{"compound": "barium zinc tungstate", "space_group": "Fm-3m", "method": "DFT (r2SCAN)", "modulus of rigidity [GPa]": 62, "E-modulus [GPa]": 163}
{"compound": "chalcopyrite CuBS2", "method": "DFT (r2SCAN)", "theoretical Kane energy parameter of the lowest vertical band-to-band transition [eV]": 0.00}
{"compound": "ZnBa2TeO6", "space_group": "C2/m", "system": "(11-1) facet", "method": "DFT (r2SCAN)", "surface energy σ [J m-2]": 0.82}
{"compound": "Ni6MgPr12", "space_group": "Im-3", "system": "(321) facet, nonmagnetic calculation", "method": "DFT (r2SCAN)", "surface energy σ [J m-2]": 0.94}
{"compound": "AlIn2Sb3", "space_group": "I-4m2", "system": "(001) facet", "method": "DFT (r2SCAN)", "surface energy σ [J m-2]": 0.62}
{"compound": "SnGaAgSe4", "space_group": "I-4", "measured": "SnGaAgSe4 (tetragonal): band gap = 1.7 eV", "method": "HSE06+D3", "theoretical E_gap [eV]": 1.88}
{"compound": "B1 calcium polonide", "method": "hybrid DFT (HSE06)", "theoretical direct band gap [eV]": 2.41}
{"compound": "alpha-NiMoO4", "space_group": "C2/m", "measured": "band gap = 2.35 eV (monoclinic alpha-NiMoO4, powder, UV-Vis absorption)", "method": "r2SCAN+DMFT at 600 K with no U on the anions", "threshold energy hν for an absorption coefficient of 5 per μm (insulator, DMFT) [eV]": 3.1, "DMFT solar absorptance of a 200 nm film [%]": 4.5, "DMFT absorption coefficient at 633 nm [per μm]": 0.0, "DMFT reflectance at 633 nm [%]": 17, "paramagnetic band gap in the DMFT optical calculation [eV]": 3.0}
{"compound": "BaHfSi3O9", "space_group": "P-6c2", "method": "DFT (r2SCAN)", "total magnetic moment per atom [μB per atom]": 0.00}
{"compound": "In2Ir2Sr", "space_group": "I4/mmm", "system": "(101) facet", "method": "r2SCAN+rVV10", "surface energy σ [J m-2]": 1.28}
{"compound": "Ca2AgSi3", "space_group": "Fmmm", "measured": "volume = 21.55 Å³/atom (diffraction)", "method": "DFT (r2SCAN)", "average volume per atom [A^3/atom]": 21.5}
{"compound": "TaFeAs", "space_group": "Pnma", "system": "(013) surface", "method": "DFT (r2SCAN)", "surface energy σ [J m-2]": 1.48}